With GW (G0W0 from PBE), we obtain for SnPb$_{3}$O$_{4}$ (space group I4mm) ((001)-plane biaxial strain: -1.2%) a theoretical band gap of 1.23 eV. In the lab, ZnSe (F-43m) shows a band gap of 2.67 eV (cubic, 300 K). With GW (G0W0 from PBEsol), we obtain for zinc-blende ZnSe (space group F-43m) a theoretical band gap of 2.05 eV. Measurements on Mg0.25Zn0.75O (alloy, wurtzite, P63mc) find a band gap of 3.8 eV (film, 300 K, optical absorption). Calculations on MgZn$_{3}$O$_{4}$ (space group I$\bar{4}$2m) ((100)-plane biaxial strain: -3%) with r²SCAN yield a theoretical band gap of 1.82 eV. With GW (G0W0 from PBE), we obtain for orthorhombic silicon disulfide a theoretical band gap of 4.55 eV. Experiment gives unstrained PbBr2 (Pnma) a band gap of 4.1 eV (8 K, two-photon excitation spectroscopy). Calculations on PbBr2 (space group Cmce) (+1% biaxial strain in the (001) plane) with rev-vdW-DF2 yield a theoretical band gap of 2.39 eV. Calculations on ZnGaAlO4 (space group Imma) with PBE0@PBE yield a theoretical band gap of 5.81 eV. Experimentally, unstrained SrTiO3 (cubic perovskite, Pm-3m) has a band gap of 3.2 eV. Calculations on cubic strontium titanium oxide (space group Pm$\bar{3}$m) ((111)-plane biaxial strain: +1.5%) with GW (G0W0 from PBE) yield a theoretical band gap of 3.14 eV. Calculations on WZrO$_{4}$ (space group P4/mmm) with GGA-PBEsol yield a theoretical band gap of 0.00 eV. Calculations on MgZn2S2Se (space group P3m1) (+3% biaxial strain in the (0001) plane, other dimensions held) with GGA-PBE yield a theoretical band gap of 1.45 eV. Calculations on RuPtNiSi6 (space group Imm2, #44) with GGA-PBE yield a theoretical band gap of 0.00 eV. With LDA, we obtain for InTi$_{2}$S$_{4}$I (space group P4/mmm) a theoretical band gap of 0.00 eV. With LDA, we obtain for Ga$_{8}$P$_{5}$As$_{3}$ (space group Pm) a theoretical band gap of 0.76 eV. Experimentally, unstrained ScN (Fm-3m) has a band gap of 0.9 eV. Calculations on rock salt scandium mononitride ((111)-plane biaxial strain: +3%) with PBE0 (remark: doubtful: the step to a band edge, which was taken from another method's bands, may not hold here) yield a theoretical band gap of 1.48 eV. With GLLB-SC, we obtain for ZnGePAs (space group I2$_{1}$2$_{1}$2$_{1}$) (uniaxially strained by -2% along [010]) a theoretical band gap of 1.02 eV. With HSEsol, we obtain for cubic perovskite potassium manganese trifluoride (space group Pm$\bar{3}$m) a theoretical band gap of 4.96 eV. Calculations on GaB3N3P (space group P3m1) with HSE06@PBE yield a theoretical band gap of 1.39 eV. Calculations on 2H-CuInO2 (space group P63/mmc) (+3.6% biaxial strain in the (0001) plane, other dimensions held) with HSE yield a theoretical band gap of 1.22 eV. Calculations on NaAgNb$_{2}$O$_{6}$ (space group R3) (under an applied pressure of 2 GPa) with HSE06@PBE yield a theoretical band gap of 3.90 eV. Calculations on BaLa$_{3}$P$_{3}$S (space group P$\bar{6}$m2) (fixed BaLa$_{3}$As$_{3}$S cell) with PBE0 yield a theoretical band gap of 2.04 eV. With GGA-PBEsol, we obtain for Ge$_{3}$Hf$_{3}$N$_{8}$ (space group Cc) a theoretical band gap of 2.20 eV. Calculations on Pt$_{2}$Si (diplatinum silicide) (space group I4/mmm) ((001)-plane biaxial strain: +1%) with r²SCAN yield a theoretical band gap of 0.00 eV. Calculations on TaV4WC6 (space group P-6) (-0.8% biaxial strain in the (0001) plane) with GGA-PBEsol yield a theoretical band gap of 0.00 eV. Calculations on Ta$_{3}$WMo$_{3}$ (space group R3m) with GGA-PBE yield a theoretical band gap of 0.00 eV. Experimentally, unstrained ZnO (P63mc) has a band gap of 3.37 eV (powder, 10 K, photoluminescence). Calculations on wurtzite ZnO (space group P63mc) (+2% uniaxial strain along [11-20], other dimensions held) with GGA-PBEsol yield a theoretical band gap of 0.60 eV.